We ran DFT-r2SCAN on antifluorite Mg2Ge (Fm-3m) and found that its shear modulus (Hill average) is 48.82 GPa, its Young's modulus (Hill average) is 113.8 GPa, its elastic constant C11 is 124.0 GPa, its elastic constant C12 is 23.00 GPa and its elastic constant C44 is 47.75 GPa. Experiment gives Mg2Ge (Fm-3m) a shear modulus of 46.8 GPa (Voigt average from measured stiffnesses), a C11 of 117.9 GPa, a C12 of 23 GPa (single crystal, 298 K, adiabatic) and a C44 of 46.5 GPa (sound velocities).